First-principles data

| formula | symmetry | method | result | observed |
|---|---|---|---|---|
| Ba3CdIrO6 | R-3c, No. 167 | HSE | calculated least direct gap 1.45 eV | - |
| Mn2O7Tl2 | Fd-3m, No. 227 | HSE | calculated least direct gap 1.82 eV; calculated band gap with spin-orbit coupling 1.18 eV | optical gap 1.6 eV (polycrystal, 295 K, interband onset of optical conductivity) |